formula  symmetry  case  method  remark  result  measured
Heusler Ru2MnSi  -  -  r2SCANh  -  formation energy -0.61 eV per atom  -
gamma-CuBr  F-43m  -  r2SCAN+D3  -  lattice constant a 5.617 Å  a = 5.68 Å (cubic)
Pb5S2I6  #12  -  vdW-DF2  -  lattice constant a 15.177 Å; lattice constant b 4.630 Å; lattice constant c 15.389 Å; cell angle β 98.46 degrees  a = 14.338, b = 4.437, c = 14.552 Å (single crystal, single-crystal X-ray diffraction, on the paper's own axes)
TiBr2  #164  -  PBE  -  spin moment of Ti 1.35 μB  -
InVO4  Cmcm  on the r2SCAN structure  RPA  Reuss's bound; only a stand-in for this quantity  bulk modulus 83 GPa  bulk modulus = 69 GPa (powder, synchrotron X-ray diffraction in a diamond-anvil cell)
LuCo3  #166  -  optB88-vdW  -  spin moment of Lu 0.15 μB; spin moment of Co 1.47 μB  -
Li2Pt3B  #212  -  MS2  -  lattice constant a 6.743 Å  a = 6.755 Å
BaCoF4  Cmc21  -  PBE+U  -  electronic permittivity 2.53  -
beta-Mg2Si  -  -  vdW-DF3-opt2  -  isotropic shear modulus 46.1 GPa; isotropic Young's modulus 108 GPa; isotropic Poisson's ratio 0.172; elastic constant C11 117 GPa; elastic constant C12 23.9 GPa; elastic constant C13 23.9 GPa  shear modulus = 47.6 GPa (single crystal, isotropic average of measured single-crystal elastic constants), Young's modulus = 117 GPa, Poisson's ratio = 0.18, C11 = 121 GPa (single crystal, 298 K, adiabatic), C12 = 22 GPa (single crystal, 298 K, adiabatic)
scheelite-type BaMoO4  #88  on the r2SCAN structure  PBEsol with its own U and V  -  calculated band gap 4.87 eV  optical gap = 4.3 eV (scheelite, powder, solid-state synthesis at 900 C, crystallite size 154 nm, UV-Vis absorption)
γ′-Ni3Al  #221  -  HSE06+D3  -  spin moment of Ni 0.56 μB  ordered moment = 0.075 μB (cubic Cu3Au type (L1_2), for Ni, magnetisation)
HfMo2  #227  -  r2SCAN0  -  magnetic moment 0.05 μB per atom  -